{"compound": "In6ScY", "space_group": "P4/mmm", "method": "DFT-LDA", "calculated band gap [eV]": 0.0}
{"compound": "GaAl2Sb3", "space_group": "Imm2", "method": "optB88-vdW", "volume [Å³ per atom]": 30}
{"compound": "Zr3SnSTe7", "space_group": "P3m1", "method": "SCAN+rVV10", "density of states within about 0.4 eV of the Fermi level [states/eV per atom]": 0.281}
{"compound": "L12 SnPd3", "system": "biaxial ε∥ = +1.2%, (001) plane", "method": "vdW-DF2", "volume [Å³ per atom]": 18, "experiment": "unstrained SnPd3 (Pm-3m): volume = 15.71 Å³/atom (diffraction)"}